chalcopyrite CdSiAs2 in I-42d, (110) surface by band alignment in G0W0 (on r2SCAN's bands) => ionization energy (G0W0) 5.76 eV, depth of the G0W0 conduction band minimum below the vacuum level at the most stable surface 4.19 eV [experiment: CdSiAs2 (chalcopyrite, I-42d): electron affinity 3.85 eV]
orthorhombic MgNa₂Si₂O₆ in Fdd2 by DFT-HSE06 => calculated minimum direct energy gap 6.20 eV
orthorhombic Sc₄TeS₂ in Cmcm by DFT-PBEsol => formation energy -1.5 eV/atom
cubic In₂O₃ by r2SCANh => total magnetic moment per atom 0.0 Bohr magnetons per atom
Cu2ZrTe3 in C2/m by DFT-r2SCAN => formation energy -0.6 eV/atom
tetragonal Zn₂Cu₄Y in I4/mmm by r2SCAN+rVV10 => B_0 119 GPa
Gd7ScNb8O32 in C2 by DFT-r2SCAN (remark: the magnetic order is undecided) => maximum local moment m_max 6.88 μ_B, net magnetization 0.14 T, magnetic energy difference ΔE = E_other − E_FM (lowest-energy other order) -1 meV per magnetic atom
Ca8Y in I4/mmm, (301) surface by DFT-r2SCAN => surface energy γ 0.5 J/m^2
hexagonal Ir₂CeB (11-20) in P6₂22 by DFT-r2SCAN => surface energy γ 1.6 J/m^2
rhombohedral W₂Ba₃O₉ in R-3c, neutral W monovacancy by DFT-r2SCAN => vacancy-induced change in total magnetic moment 0.00 μ_B
cubic AlW₃ in Pm-3n by DFT-r2SCAN => formation energy -0.1 eV/atom
rhombohedral Al₃ZnZr₂ (0001) in R-3m by DFT-r2SCAN => surface energy γ 1.9 J/m^2
tetragonal ordered AgMg₁.₈₇₅Hg₀.₁₂₅GaTe₄ (1 0 1) in I-4 by DFT-r2SCAN => surface energy γ 0.4 J/m^2
FeAlO(PO4) in P21/c, gap: HSE06, wavelength: 589, thickness: 500 by an independent-particle absorption spectrum (r2SCAN+U, shifted to HSE06's gap) => calculated blueshift of the optical absorption onset from the electronic band gap 0.60 eV, n at 589 nm 1.63, birefringence at a wavelength of 589 nm 0.026
tetragonal AlGaMgO₄ in P4₁22, antisite Mg on the Ga sublattice by the study of a defect (r2SCAN, against HSE06's band edges, with one trapped carrier's self-interaction removed) => E_f(defect) at E_F = (E_V + E_C)/2 for the most favorable chemical potentials 0.39 eV
orthorhombic Ba₂SiO₄ in Pnma by the study of doping limits (r2SCAN, against HSE06's band edges) => n-type pinning energy below the CBM 0.97 eV
triclinic Al₃Ga₂₈TlO₄₈ in P1 by r2SCANh => calculated electronic band gap 3.9 eV
MnP-type PdSi in Pnma by DFT (LDA) => shear modulus μ 71 GPa, Young's modulus (Y) 188 GPa
tetragonal AgPd₃ (1 1 6) in I4/mmm by DFT-r2SCAN => E_vac − E_F 4.9 eV
Zr3GaO in Cmcm, interstitial C by DFT-r2SCAN => change in cell volume induced by one extra carbon atom 10.9 Å³, difference in total cell magnetic moment (with minus without one interstitial C atom) 0.00 μ_B
VFeO₄-I by r2SCAN+U => B_0 97 GPa [experiment: bulk modulus 80 GPa (give or take 4, by x-ray diffraction under pressure, on a single crystal)]
tetragonal Pb₃Pd₁₂Hf in P4/mmm by DFT-r2SCAN => volume per atom 17 Å3/atom
triclinic Zr₈CuPb₇O₂₄ in P1 by B3LYP (remark: the magnetic order is undecided) => total magnetic moment per atom 0.0 Bohr magnetons per atom
YCuTe2 in P2/m by DFT-HSE06 => calculated minimum direct energy gap 1.16 eV, calculated band gap with SOC 0.42 eV [experiment: YCuTe2 (low-temperature trigonal, P-3m1): band gap 0.6 eV (ceramic)]